r2SCAN meta-GGA run on Cu2ZnGa2S5 (Cm), -1.2% biaxial strain in the (010) plane finished: distance from gallium to the furthest atom in its first coordination sphere = 2.328 Å, strain perpendicular to the (010) plane = 0.902 %
TM run on SrCaPb₂Te₄ (Imma) (remark: doubtful: it includes the strain energy of another functional's geometry) finished: formation energy from the elements = -1.0 eV/atom
rVV10 run on C₂H₁₄F₄O₅SZr (P-1) finished: a-axis lattice constant = 7.227 Å, unit-cell edge length b = 8.256 Å, unit cell dimension c = 9.251 Å, density = 2.073 g/cm³, mean nearest-neighbour distance = 1.204 Å
EAM (force field) run on TaCo2 (Fd-3m), at 3 GPa finished: volume = 13 Å^3/atom; vs measured: TaCo2 (Fd-3m) at ambient pressure: volume 12.59 Å³/atom (diffraction)
r2SCAN meta-GGA run on TbPtAs (F-43m) finished: calculated energy gap = 0.0 eV
PBEsol+DMFT run on Sc₄RhCo₂Hg (R-3m), -1.2% biaxial strain in the (0001) plane finished: max. long-lived d moment (PM state) = 0.357 Bohr magnetons, max. instantaneous d moment = 1.462 Bohr magnetons, ratio of the quasiparticle effective mass to the band mass = 1.414
r2SCAN meta-GGA run on TaNbO₅ (Pm), +2.4% biaxial strain in the (001) plane finished: mean in-plane stress (negative in compression) = 11.05 GPa
r2SCAN meta-GGA run on HfTiSi₄C₆ (Cm) finished: calculated energy gap = 1.0 eV